Formula  Space group  System  experimental value  Method  Remark  Result
MgCdS₂  R3m, no. 160  ε_biax = +2% in the (0001) plane  -  DFT-PBE  -  volume 25.1 Å^3/atom
calcite-type ferrous carbonate  -  +1.5% uniaxial strain parallel to [11̄00]  -  DFT-r2SCAN  -  mean lateral strain ε_lat -0.560 %
simple cubic selenium  -  P = 4.5 GPa  -  DFT-PBEsol  -  DOS within ~0.2 eV of EF 0.447 states/eV per atom; average Fermi velocity 17.03 10⁵ m/s
CdZnO2  P-4m2  -  -  PET-MAD-S 1.6 (machine-learned potential)  -  volume 13.8 Å^3/atom
HfRuN₂  P3m1, no. 156  -  -  PET-OMat-S (machine-learned potential)  -  lowest q = 0 optical phonon frequency ν_opt (minus sign if imaginary) -90.57 cm^-1
FePb₂TaO₆  Fm3̄m, no. 225  -2% uniaxial strain parallel to [001]  -  DFT-PBE  not the ground state  magnetic moment 0.48 μB/atom
Sn₂Ge₃Si₃  Pm, no. 6  ε_biax = -2.4% in the (001) plane  -  MS2  -  calculated band-gap energy 0.00 eV
Hf2ZrTiS8  P-42m  at 2.5 GPa  -  DFT (LDA)  -  dilatation ΔV/V -2.081 %
Na3LiBr4  P-43m  -  -  DFT-PBEsol  doubtful  orientationally averaged effective hole mass (harmonic average) 1.700 m_0
Sb₄S₃Se₃  Pm, no. 6  -  Sb4S3Se3 (alloy, Pnma): band gap = 1.33 eV (nanostructure, optical absorption)  PBE+D3(BJ)  -  calculated minimum direct band gap 0.920 eV
MgZnSe₂  R3m, no. 160  -  -  HSE06+D3(BJ)-ATM+SOC  -  calculated minimum direct band gap 2.626 eV
TiTa₂W₃  P2/m, no. 10  -  -  DFT-r2SCAN  -  calculated band-gap energy 0.00 eV
tetraphosphorus pentasulfide (P₄S₅)  P2₁/m, no. 11  -  -  r2SCAN+D3(BJ)  doubtful  orientationally averaged effective hole mass (harmonic average) 1.545 m_0
LiAuI₄  P2₁/c, no. 14  ε_biax = +1% in the (001) plane  unstrained LiAuI4 (P21/c): volume = 33.09 Å³/atom (diffraction)  PBE+D3(BJ)  -  volume 32.3 Å^3/atom
BFN (Ba₂FeNbO₆)  P4/mmm, no. 123  -  -  DFT (LDA)  -  magnetic moment 0.42 μB/atom
Ta₃TiVC₅  I4mm, no. 107  -  -  DFT-PBE  -  lattice constant a 3.117 Å; c lattice constant 21.97 Å; theoretical density 10.91 g cm⁻³; average distance from each atom to its closest neighbor 2.164 Å; minimum distance from V to its nearest neighbors 2.154 Å; d_max from V to its first coordination shell 2.204 Å
NbW₂S₅Se  -  2D slab, -3% uniaxial strain along the shortest lattice vector  -  DFT-PBE  -  lattice constant a 3.175 Å; length of lattice vector b 17.13 Å; average distance from each atom to its closest neighbor 2.432 Å; thickness between the outermost atoms 3.320 Å; minimum distance from S to its nearest neighbors 2.406 Å; d_max from S to its first coordination shell 2.491 Å
In3GaP4  Amm2  +0.75% biaxial strain in the (001) plane  -  PET-MAD-S 1.6 (machine-learned potential)  -  volume 24.5 Å^3/atom
Ta2O5  Cm  +0.8% uniaxial strain along [001]  unstrained Ta2O5 (Pmmm): volume = 12.73 Å³/atom (diffraction)  SevenNet-0 (machine-learned potential)  -  volume 13.3 Å^3/atom
InSbTe₃  -  2D slab, in-plane strain: +0.8%, biaxial  -  MS2  doubtful  E_vac − E_CBM 4.97 eV
Cs₂LiCoF₆  P3̄m1, no. 164  -  -  PBE+U  -  heat of formation -2.80 eV atom⁻¹
LiLaZrTiO₆  P2/m, no. 10  -  -  DFT-r2SCAN  -  lowest q = 0 optical phonon frequency ν_opt (minus sign if imaginary) -255.0 cm^-1
CrNb₃S₆  P6₃22, no. 182  FM ordering  CrNb3S6 (P6322): saturation moment per atom = 0.27 μB (magnetometry)  DFT (LDA)  -  magnetic moment 0.00 μB/atom
scheelite sodium perrhenate  -  with the lattice vectors of AgReO₄  -  SevenNet-l3i5 (machine-learned potential)  -  elastic tensor component C44 8.90 GPa; ν (Hill average) 0.334; polycrystalline longitudinal sound velocity 2.511 km s⁻¹; polycrystalline transverse sound velocity 1.252 km s⁻¹; elastic Debye temperature θD 169.1 K
Co₃PdGeSi₃  R3, no. 146  -  -  DFT-PBE  -  DOS within ~0.2 eV of EF 0.443 states/eV per atom
PbHgTe2  R3m  +1.2% biaxial strain in the (0001) plane  -  PBE+D3(BJ)  -  conduction-band effective mass 0.25 m_0
Pb2Si3Ge5  I-4m2  -  -  PET-MAD-S 1.6 (machine-learned potential)  -  volume 25.2 Å^3/atom
In₃PAs₂  Pmm2, no. 25  -  -  GFN1-xTB (tight binding)  -  elastic Debye temperature θD 195.9 K
Ba₂ZrTiO₆  P4/mmm, no. 123  ε_biax = +3% in the (100) plane  -  rigid-ion Morse (force field)  -  E_strained − E_unstrained 24.88 meV atom⁻¹; avg. in-plane stress (+ = tension) 9.181 GPa
WMo₃S₈  P6̄m2, no. 187  -  -  PBE+D3(BJ)  -  heat of formation -0.99 eV atom⁻¹
MoTi₂N₃  P3̄m1, no. 164  with the lattice vectors of HfTi₂N₃  -  DFT-PBE  -  DOS within ~0.2 eV of EF 0.600 states/eV per atom
Sn₂S₃Se  Cm, no. 8  Cm ordered phase  -  PBE+D3(BJ)  -  theoretical density 4.918 g cm⁻³; average distance from each atom to its closest neighbor 2.603 Å